Simulation summary

[RPA] RhSi [No. 14], on the r2SCAN structure: E_f = -0.75 eV atom⁻¹ [measured: RhSi (P213): formation enthalpy -122.17 kJ/mol, or -0.63312 eV/atom]
[DFT (LDA)] hexagonal CrSi2: E_f = -0.46 eV atom⁻¹ [measured: formation enthalpy -23.1 kcal/mol, or -0.334 eV/atom (298 K)]
[revPBE+D3] ferruccite (NaBF4) [No. 63]: E_f = -2.90 eV atom⁻¹ [measured: formation enthalpy -1844.7 kJ/mol (298 K)]
[BEEF-vdW] In3CuK2Se6 [No. 15]: E_f = -0.77 eV atom⁻¹
[AM05] D03-ordered AlFe3: E_f = -0.16 eV atom⁻¹ [measured: formation enthalpy -78 kJ/mol (assessed experimental data)]
[HSEsol] andradite (Fe2Ca3Si3O12): E_f = -2.88 eV atom⁻¹ [measured: formation enthalpy -5763.3 kJ/mol (andradite, 298 K, calorimetry and phase equilibria)]
[optB88-vdW] ZrCuCsS3 [No. 63]: E_f = -1.43 eV atom⁻¹
[r2SCAN0] B2 AlNi [No. 221]: E_f = -0.68 eV atom⁻¹ [measured: formation enthalpy -120 kJ/mol (give or take 0.041, by oxide melt solution calorimetry)]
[DFT-PBE] monoclinic MoO2 [No. 14]: E_f = -1.93 eV atom⁻¹ [measured: formation enthalpy -588.9 kJ/mol, or -2.035 eV/atom (298 K)]
[BLYP] Li2Pd3B [P4332]: E_f = -0.52 eV atom⁻¹
[AM05] GaPd2 [No. 62]: E_f = -0.68 eV atom⁻¹ [measured: formation enthalpy -193 kJ/mol (give or take 0.021, by high-temperature direct synthesis calorimetry)]
[vdW-DF3-opt2] delta-SnAu [No. 194]: E_f = -0.18 eV atom⁻¹ [measured: formation enthalpy -30.5 kJ/mol (at 273 K, by metal solution calorimetry)]
[vdW-DF2] pyrite-type RhSe2 [No. 205]: E_f = -0.33 eV atom⁻¹
[revPBE] KBO2 [No. 167]: E_f = -2.19 eV atom⁻¹ [measured: formation enthalpy -981.6 kJ/mol (298.15 K)]
[DFT (LDA)] Fe4CaSb12 skutterudite: E_f = -0.21 eV atom⁻¹
[vdW-DF2] cubic perovskite ZnKF3: E_f = -2.82 eV atom⁻¹